C10H4N4S4 [P21/c] by HSE06+D3 => calculated lowest direct bandgap 2.506 eV [experiment: optical gap 2.61 eV (powder, diffuse reflectance)]
Nb2MoWS6Se2 [P1], -1% (001) biaxial strain by r2SCAN+D3(BJ) => unit-cell edge length a 6.345 Å, b-axis lattice constant 6.516 Å, unit-cell edge length c 6.583 Å, theoretical density 5.994 g/cm³, average nearest-neighbour interatomic distance 2.434 Å, shortest Nb–neighbor distance in the first coordination shell 2.436 Å
As4Te3 [R-3m] by PBEsol => volume 25 Å³ per atom
KAlO2 [Pbca] by r2SCAN => longest center-to-vertex distance in the O coordination polyhedron 1.763 Å
LiH4PCO3 [P21/c], +1.2% uniaxial strain along [010] by r2SCAN+D3(BJ) => volume 10 Å³ per atom [experiment: unstrained LiH4PCO3 (P21/c): volume 9.95 Å³/atom (85 K, diffraction)]
CoNi4Al5 [P3m1], -1.2% (0001) biaxial strain by r2SCAN => net magnetic moment μ 0.2 Bohr magnetons per atom
Ti2NiCd5 [I4/mmm] by HISS => calculated electronic band gap 0.0 eV
CrFe5Al2 [I4/mmm] by PET-OMat-S (machine-learned potential) => softest optical mode frequency at q = 0 (negative if unstable) 185.1 cm⁻¹
B2 CuZr, [111] axis strained uniaxially by +4.5% by MACE-MPA-0 (machine-learned potential) => ΔE vs. the undeformed cell 13.30 meV per atom, stress along the uniaxial loading direction (positive for tension) 5.199 GPa
LiAu4Sn [F-43m] by r2SCAN => theoretical density 12.80 g/cm³, average nearest-neighbour interatomic distance 2.910 Å, unit-cell edge length a 7.796 Å, avg. NN distance at the Li site (16 neighbors) 3.267 Å
Ti2GeN [P63/mmc] by OFR2 => calculated electronic band gap 0.0 eV
YLuH2O2S2 [Pm], +2.4% biaxial strain in the (001) plane by HSE06 => effective mass of electrons 1.30 m_e